Calculated properties

| Formula | Space group | Functional | Atomic volume [Å³/atom] | measured |
|---|---|---|---|---|
| AlPt2SbTi2 | I-42d, no. 122 | r²SCAN | 18.8 | - |
| C2CoLi6O14P2V | Pm, no. 6 | r2SCAN+U | 10.2 | - |
| Al4La3Pd2 | C2/m, no. 12 | r²SCAN | 23.6 | - |
| ZnGa4Al4 | I4/mmm | r²SCAN | 16.3 | - |
| EuO6Sr2Ta | R-3, no. 148 | r²SCAN | 14.5 | - |
| BaMg5Sr4 | P4/mmm, no. 123 | r²SCAN | 37.9 | - |
| CaIn4Rh2Sr | Amm2, no. 38 | r²SCAN | 23.1 | - |
| B2InLuO6 | R-3, no. 148 | r²SCAN | 10.9 | - |
| C32H16GeI2N8 | P-1, no. 2 | r2SCAN+rVV10 | 11.4 | - |
| Nb3Mo5 | Imm2 | r²SCAN | 16.4 | - |
| Ba4ORbSb3 | I4/mcm, no. 140 | r2SCAN+rVV10 | 36.7 | - |
| Cu2K2Te5 | Cmcm, no. 63 | r2SCAN+rVV10 | 29.0 | - |
| Rb2Mn(SO4)2·6H2O | P21/c, no. 14 | r2SCAN+U | 11.2 | volume = 11.34 Å³/atom (293 K, diffraction) |
| CoMgO7P2 | P-1, no. 2 | r2SCAN+U | 10.9 | - |
| Sc3Ni4Sn2Si2 | Immm | r²SCAN | 15.9 | - |
| La2RhSe | R-3m | r2SCAN+rVV10 | 27.4 | - |